## monoclinic Lu2Te3 (P2_1/m)
hybrid DFT (HSE06) results
lattice constant a: 7.511 Å
lattice constant b: 4.297 Å
lattice constant c: 10.80 Å
density: 7.147 g/cm³
mean distance to the nearest neighbour: 2.976 Å
β of the conventional cell: 102.4 °
measured: Lu2Te3 (Fddd): density = 7.8 g/cm³

## WRe2S5Te (P3m1), on the lattice of WTa2S5Te
r2SCAN+D3(BJ)+SOC results
density of states within about 0.2 eV of the Fermi level: 0.514 states/eV per atom

## cubic CuRhScZn (F-43m)
hybrid DFT (HSE06) results
density of states within about 0.2 eV of the Fermi level: 0.470 states/eV per atom
mean Fermi velocity: 6.145 10⁵ m/s
shear modulus (Hill average): 19.81 GPa
Young's modulus (Hill average): 56.49 GPa
elastic constant C11: 129.7 GPa
elastic constant C12: 124.4 GPa

## trigonal CdPt2 (P-3m1), in the unit cell of Pt2Ag
r2SCAN+SOC results
computed band gap: 0.00 eV

## Sr3PbO4 (Pm-3m)
SevenNet-0 (machine-learned potential) results
energy of formation: -2.32 eV/atom

## rhombohedral Te2Ti (R-3m)
optB86b-vdW results
lowest optical phonon at the zone centre (negative if imaginary): 94.66 cm⁻¹

## ferroelectric orthorhombic HfO2, 2.5 GPa
TASK results
computed smallest direct gap: 5.940 eV
measured: HfO2 (monoclinic, P21/c) at ambient pressure: smallest direct gap = 5.61 eV (powder, 300 K, diffuse reflectance)

## half-Heusler BiRhZr, under biaxial strain of +2% in the (001) plane, other dimensions fixed
TASK results
computed band gap: 1.14 eV